Simulation summary

PbCdS2 [R-3m] by DD-r²SCANH with spin-orbit coupling → calculated E_gap 1.45 eV
K2Ge(PO4)2 [P-3] by DFT-HSE06 → calculated E_gap 6.50 eV
Ru₉Pt₈Cu₆Au₄ intermetallic [No. 8] by DFT-r2SCAN → calculated E_gap 0.00 eV
copper(I) phosphide [No. 220] by DFT-r2SCAN → calculated E_gap 0.00 eV
chromium diboride [No. 166] by DFT-r2SCAN → calculated E_gap 0.00 eV; vs expt.: CrB2 (P6/mmm): band gap 0 eV (a metal, no gap)
barium bismuthate [No. 2] by DFT-HSE06 → calculated E_gap 1.29 eV
Cs15NaPd8I16Cl32 [C2] by HSEsol → calculated E_gap 2.02 eV
BeAl₂GeO₆ [No. 33] by DFT-r2SCAN → calculated E_gap 5.26 eV
Cd₂InGaGe₂N₆ [No. 4] by DD-r²SCANH with spin-orbit coupling → calculated E_gap 1.97 eV
Ba₃Nb₈HO₁₃ [No. 65] by DFT-r2SCAN → calculated E_gap 0.00 eV
double perovskite Ca₂LuSbO₆ by DFT-HSE06 → calculated E_gap 5.66 eV
Mg3N2 [Ia-3] by r²SCANh → calculated E_gap 2.88 eV; vs expt.: band gap 2.8 eV
lanthanum niobium oxide (LaNb₃O₆) [No. 189] by DFT-HSE06 → calculated E_gap 2.04 eV
TaTeS [No. 164] by optB86b-vdW → calculated E_gap 0.00 eV
magnesium manganese oxide (MgMnO₂) [No. 141] by r²SCAN+U → calculated E_gap 2.74 eV
Ra2BaLaPd4 [Pm] by DFT-r2SCAN → calculated E_gap 0.00 eV
barium bismuth indium selenide (Ba₂BiInSe₅) [No. 62] by r²SCAN+rVV10 → calculated E_gap 1.99 eV; vs expt.: Ba2BiInSe5 (Cmc21): band gap 1.4 eV
Sr₄AsTe₂Br [No. 139] by r²SCAN+rVV10 → calculated E_gap 1.56 eV
Ba₇BiCu₄Ir₄O₂₄ [No. 77] by r²SCAN+U → calculated E_gap 0.34 eV
CoIr₂ intermetallic [No. 164] by DFT-r2SCAN → calculated E_gap 0.00 eV
CaCu₁₅ZnGa₁₅Te₃₂ [No. 1] by HSEsol → calculated E_gap 1.36 eV
KBa(NH)(NH2) [P21/m] by G0W0 with spin-orbit coupling → calculated E_gap 2.93 eV
In(OH)S [Cmc21] by HSE06+D3 → calculated E_gap 1.87 eV
Bi3InTe6 [R3m] by DFT-HSE06 → calculated E_gap 0.49 eV